- hexagonal MoNi2 (P6/mmm, no. 191): DFT (PBEsol) volume 11.9 Å³ per atom
- cubic K3SF (Pm-3m, no. 221): DFT (PBEsol) bulk modulus 27 GPa
- hexagonal NaBeAs (P63/mmc, no. 194), ε_biax = -2% in the (10-10) plane: r2SCAN meta-GGA volume 18.0 Å³ per atom; vs measured: unstrained NaBeAs (P63/mmc): volume = 18.85 Å³/atom (diffraction)
- tetragonal Cs2NiBrCl5 (I4mm, no. 107), ε_biax = +2.4% in the (001) plane: DFT (PBEsol) (remark: doubtful) electron effective mass 0.97 electron masses
- cubic CoIr3 (Pm-3m, no. 221): PBEsol+DMFT largest lasting moment of a d shell in the paramagnet 0.418 μB, largest instantaneous moment of a d shell 1.536 μB, mass enhancement of the quasiparticles 1.218
- double perovskite Ba2YSbO6 (Fm-3m, no. 225), +4.5% shear, axes [110] and [001]: HSE06 hybrid DFT mean distance to the nearest neighbour 2.194 Å, shortest distance from Y to its first shell of neighbours 2.220 Å, longest distance from Y to its first shell of neighbours 2.221 Å
- monoclinic Al3In2N2Sb3 (Cm, no. 8): r2SCAN meta-GGA computed band gap 0.00 eV
- hexagonal WTeO6 (P6/mmm, no. 191), (11-20) biaxial strain, ε_∥ = +2.4%, ε_⊥ = 0: DFT (PBEsol) energy relative to the unstrained cell 21.26 meV/atom, mean in-plane stress, positive in tension 9.618 GPa
- monoclinic C13H9BrN2O2Se (P21/c, no. 14): r2SCAN+D3(BJ) volume 10.9 Å³ per atom
- Heusler-type trimanganese silicide: DFT (PBEsol) (remark: doubtful) formation energy -0.39 eV per atom; vs measured: formation enthalpy = -0.278 eV/atom (298 K)
- rhombohedral GaCoF6 (R-3, no. 148): PET-OMat-S (machine-learned potential) shear modulus (Hill average) 34.33 GPa, Young's modulus (Hill average) 76.93 GPa, elastic constant C11 70.22 GPa, elastic constant C12 -12.57 GPa, elastic constant C13 32.20 GPa, elastic constant C33 106.2 GPa
- trigonal WMo5N3 (P3m1, no. 156): PET-MAD-S 1.6 (machine-learned potential) elastic constant C44 90.52 GPa, Poisson's ratio (Hill average) 0.333, longitudinal speed of sound in a polycrystal 5.941 km/s, transverse speed of sound in a polycrystal 2.974 km/s, elastic Debye temperature 434.7 K
- hexagonal Na3Ba3P2Bi (P-62m, no. 189), pressurized to 3 GPa: HSE06 hybrid DFT volume 28.4 Å³ per atom
- MoCu5 (P-62m): r2SCAN meta-GGA volume 12.2 Å³ per atom
- SnAu2SbBi2 (Cm): DFT (PBEsol) lattice constant a 7.965 Å, lattice constant b 4.626 Å, lattice constant c 9.203 Å, density 10.85 g/cm³, mean distance to the nearest neighbour 2.852 Å, β of the conventional cell 108.2 °
- triclinic Hg4SSeTe2 (P1, no. 1): Stillinger-Weber (force field) bulk modulus 49 GPa
- AuAg2Te2 (C2/m), +1.2% biaxial strain in the (010) plane: HSE06 hybrid DFT density of states within about 0.2 eV of the Fermi level 0.130 states/eV per atom
- orthorhombic MgNiGaO4 (Imma, no. 74), (100) biaxial strain, ε_∥ = +1%, ε_⊥ = 0: PBEsol+DMFT largest lasting moment of a d shell in the paramagnet 0.951 μB, largest instantaneous moment of a d shell 1.375 μB, mass enhancement of the quasiparticles 3.842
- triclinic C28H12F4N4O2S2 (P-1, no. 2): HSE06+D3 (remark: doubtful) electron effective mass 2.33 electron masses
- tetragonal Pd4Zn3Al (I4/mmm, no. 139): r2SCAN+SOC formation energy -0.67 eV per atom
- monoclinic Ca2ScIn3O8 (Cm, no. 8): MS1 (remark: doubtful: it includes the strain energy of another functional's geometry) formation energy -2.43 eV per atom
- triclinic Cd2SiGeP3Bi (P1, no. 1): DFT (PBEsol) formation energy -0.02 eV per atom
- Hf3FeCo2 (P-3m1), +6.75% shear strain between [11-20] and [1-100]: DFT (PBEsol) density of states within about 0.4 eV of the Fermi level 0.798 states/eV per atom, spin polarisation near the Fermi level 8.63 %, largest spin moment on one atom 0.759 μB, energy relative to the unstrained cell 14.39 meV/atom, shear stress 4.407 GPa
- trigonal Bi4As2Se3 (P-3m1, no. 164), -0.75% axial strain in the [1-100] direction: HSE06+D3 lattice constant a 4.135 Å, lattice constant c 16.80 Å, density 8.126 g/cm³, mean distance to the nearest neighbour 2.868 Å, shortest distance from Se to its first shell of neighbours 2.826 Å, longest distance from Se to its first shell of neighbours 3.073 Å